DFT results

Q: What does r2SCAN, against HSE06's band edges give for interstitial F in BeAl2O4 (Fd-3m)?
A: The defect's donor level, below the conduction-band bottom is 5.80 eV, the defect's acceptor level, above the valence-band top is 2.83 eV and the defect's deepest level, from the nearer band edge is 2.83 eV.

Task: estimate the r2SCAN result for monoclinic FeMnYO4 (P2_1/c, no. 14).
Answer: volume 12.6 Å³ per atom

Task: estimate the r2SCAN+rVV10 result for orthorhombic Ag2SiS3 (Cmc2_1, no. 36).
Answer: net moment 0.00 μB per atom

Q: What does r2SCAN give for Ti6ReOs4Bi (P4/mmm)?
A: The net moment is 0.00 μB per atom.

Task: estimate the r2SCAN result for rhombohedral Cu12K3RbSe8 (R-3m, no. 166).
Answer: bulk modulus 19 GPa

Q: What does r2SCAN give for monoclinic Ti8LuO6(11-3) (P2/m, no. 10)?
A: The surface energy is 1.48 J/m².

Q: What does r2SCAN give for triclinic AlGa2ZnGeN5 (P1, no. 1)?
A: The shear modulus is 110 GPa and the Young's modulus is 278 GPa.

In the lab, KNO3 (R3m) shows a volume of 15.04 Å³/atom (123 K, diffraction).
Task: estimate the r2SCAN+rVV10 result for orthorhombic KNO3 (Pmmn, no. 59).
Answer: volume 13.1 Å³ per atom